DFT results

- W₃Ge₂Si₄ in Fmm2, (100) slab, 4.6 Å film: DFT-r2SCAN work function φ 4.77 eV
- Ru, film, in (111) orientation,, about 11 Å thick, with Rh for the outermost Ru: DFT-r2SCAN work function φ 4.87 eV
- RuPtGeSi in P2₁, (001) slab, 9.9 Å film: revPBE work function φ 4.10 eV
- NbPS in Immm, (001) slab, 18.0 Å film: DFT (LDA) work function φ 5.40 eV
- TiMoAl4 in C2/m, (001) surface, 18.1 Å film: optB88-vdW work function φ 4.44 eV
- CuSn₄ intermetallic, film, in (110) orientation,, about 8 Å thick, with Au for the outermost Sn: DFT-PBEsol work function φ 4.19 eV
- ordered Ta₀.₅Nb₀.₅C in P4/mmm, (110) slab, 4.4 Å film: DFT (LDA) work function φ 3.73 eV
- IrPtGeSi in Pmc2₁, (010) slab, 18.2 Å film: optB86b-vdW work function φ 5.03 eV
- TaWN2 in P-6m2, (11-20) surface, 8.7 Å film: vdW-DF-cx work function φ 4.63 eV
- niobium phosphide (NbP) in I4₁md, (110) slab, 5.9 Å film: DFT-PBEsol work function φ 3.92 eV
- GeBiSbTe₄, neutral antimony monovacancy in a sheet, 28-atom cell: SCAN (remark: doubtful) work function φ 5.19 eV
- ordered Ta₀.₅Nb₀.₅N in P6̄m2, (112̄0) slab, 4.4 Å film: DFT-PBE work function φ 4.00 eV
- Ru₃Co intermetallic in C2/m, (001) slab, 4.6 Å film: DFT (LDA) work function φ 5.01 eV
- C in R3̄m, atomically thin sheet, 2 layers: rev-vdW-DF2 (remark: doubtful) work function φ 4.42 eV [experimental value: C (P63/mmc): work function = 4.8 eV (film, 7 layers, Kelvin probe force microscopy in ultra-high vacuum)]
- B20 MnSi, (001) slab, 11.2 Å film: DFT-r2SCAN (remark: doubtful) work function φ 4.43 eV
- MoPtNi intermetallic in Imm2, (100) slab, 4.0 Å film: DFT-r2SCAN work function φ 4.87 eV